First-principles data

According to PBE+D3, SrPb (Cmcm) has an atomic volume of 36.8 Å³ per atom. Experiment gives SrPb (Cmcm) a volume of 35.66 Å³/atom (diffraction).